Simulation summary

crystal & space group & system & theory & remark & result & observed \\
\hline
cassiterite (SnO2) & - & - & DFT (PBE) & - & calculated density 6.626 g/cc; average nearest-neighbor distance 2.090 Å; lattice parameter a 4.829 Å; c-axis lattice parameter 3.239 Å; mean distance d_avg of the 6 nearest atoms from the Sn site 2.091 Å & density 6.95 g/cm³ (cassiterite, single crystal), a = 4.73, c = 3.18 Å (cassiterite) \\
TiSiO4 & P2_1 & - & DFT (PBE) & - & formation enthalpy -2.83 eV atom⁻¹ & - \\
ordered Ge0.5Si4.5C & Pm & ε_[100] = +1%, uniaxial & DFT (PBEsol) & - & mean density of states in a window of roughly ±0.4 eV centred on EF 0.107 states/eV per atom; strain energy per atom 0.683 meV atom⁻¹; tension-positive uniaxial stress 1.378 GPa & - \\
Cu4SiCO6 & C2 & P = 2 GPa & r2SCAN meta-GGA & - & calculated smallest direct gap 1.722 eV & - \\
Co2NF & P-4m2 & - & DFT (PBEsol) & - & mean carrier speed at the Fermi energy 1.899 10⁵ m/s; Voigt–Reuss–Hill shear modulus 24.92 GPa; Hill-averaged Young's modulus 71.13 GPa; single-crystal elastic constant C11 251.2 GPa; single-crystal elastic constant C12 61.43 GPa; single-crystal elastic constant C13 145.3 GPa & - \\
In5SbAs4 & I-4m2 & - & PET-OMat-S (machine-learned potential) & - & frequency of the lowest Γ-point optical mode (negative values denote imaginary frequencies) 36.82 cm-1 & - \\
Pb3Nb2SnO9 & Cm & - & r2SCAN meta-GGA & - & direction-averaged hole mass mh (harmonic mean) 2.639 m₀ & - \\
Sb10Te3 & R-3m & - & PET-OMat-S (machine-learned potential) & - & average volume per atom 32.9 A^3/atom & volume 30.84 Å³/atom (293 K, diffraction) \\
RuIr & Cmmm & - & DFT (PBEsol) & - & calculated band gap 0.00 eV & - \\
Au3Ag2Sn & C2/m & same cell size and shape as Au3In2Sn & DFT (PBEsol) & - & calculated band gap 0.00 eV & - \\
211 MAX phase V2AlC & - & -2% equibiaxial strain in (0001) & r2SCAN meta-GGA & - & average volume per atom 11.5 A^3/atom & - \\
SnSi2C3 & I-4m2 & -2.4% equibiaxial strain in (001) & SCAN & - & effective mass of electrons 0.30 m₀ & - \\
MnTe & P6_3/mmc & - & WC & - & magnetization M 0.94 μB/atom & - \\
InAlAsBi & Pmm2 & - & DFT (PBEsol) & - & bulk modulus B 49 GPa & - \\
MnSnTe3 & R3 & - & MACE-MPA-0 (machine-learned potential) & doubtful: it relaxed to a cell whose proportions differ from the given one's by over 8% & average volume per atom 30.6 A^3/atom & - \\
Zr2V3Ni & R-3m & - & DFT (PBEsol) & - & average volume per atom 15.4 A^3/atom & - \\